First-principles data

| Compound | Space group | Method | K_0 [GPa] | experimental value |
|---|---|---|---|---|
| monoclinic Ag2P2O5F2 | C2/c, monoclinic | r2SCAN+rVV10 | 41 | - |
| tetragonal YZrBi | P4/nmm, tetragonal | r2SCAN+rVV10 | 80 | - |
| rhombohedral RuRhPt2 | R3m, rhombohedral | DFT (r2SCAN) | 284 | - |
| modderite (CoAs) | - | DFT (r2SCAN) | 162 | bulk modulus 123 GPa (MnP-type orthorhombic, high-pressure diffraction) |